Simulation summary

HSE06 gives SrTiF₆ (space group R-3, #148) a computed smallest direct gap of 7.21 eV.
HSE06 gives KLaMg₇As₆ (space group R3, #146) a computed smallest direct gap of 2.01 eV.
r2SCAN+U gives LiMnFeO4 (space group Pmn21) a computed smallest direct gap of 1.73 eV.
r2SCANh predicts that ThNH (space group F-43m, #216) has a computed smallest direct gap of 4.17 eV, a crystal density of 9.39 g/cc and a formation energy ΔE_cp relative to the most competing phases of -174 meV atom⁻¹.
HSE06 predicts that AgMn2FeS4 (space group I-42m) has a computed smallest direct gap of 1.95 eV and a crystal density of 3.84 g/cc.
HSE06 gives R-Nb₂O₅ (space group C2/m, #12) a computed smallest direct gap of 4.44 eV. Measurements on Nb2O5 (orthorhombic T-phase, Pbam) find a band gap of 3.42 eV (powder, UV-vis spectroscopy).
HSE06 gives CsLaHgTe3 (space group Cmcm) a computed smallest direct gap of 1.83 eV.
HSEsol predicts that Ca₂YInS₄ (space group C2/m, #12) has a computed smallest direct gap of 1.35 eV, a crystal density of 3.67 g/cc and a formation energy ΔE_cp relative to the most competing phases of 100 meV atom⁻¹.
r²SCAN gives BeF₂ (space group P4₁22, #91) a computed smallest direct gap of 9.00 eV.
HSEsol gives Rb₂PtS₂ (space group Immm, #71) a computed smallest direct gap of 3.02 eV, a computed SOC-corrected band gap of 2.39 eV, a crystal density of 5.60 g/cc and a formation energy ΔE_cp relative to the most competing phases of -97 meV atom⁻¹.
r²SCAN predicts that Ba₄CoFe₃O₁₁ (space group I4mm, #107) has a computed smallest direct gap of 0.73 eV.
PBE0 predicts that BeAlBO4 (space group R3) has a computed smallest direct gap of 8.56 eV, a crystal density of 3.08 g/cc and a formation energy ΔE_cp relative to the most competing phases of 33 meV atom⁻¹.
r2SCAN+rVV10 gives LiC₄N₃ (space group C2/m, #12) (nonmagnetic calculation) a computed smallest direct gap of 3.85 eV.
r²SCAN predicts that cubic MgZrF₆ has a computed smallest direct gap of 7.60 eV.
r2SCANh predicts that BaZr(BO₃)₂ (space group R-3, #148) has a computed smallest direct gap of 5.84 eV and a crystal density of 4.39 g/cc.
HSE06 predicts that RbClO₄ (space group P4/nbm, #125) has a computed smallest direct gap of 7.46 eV.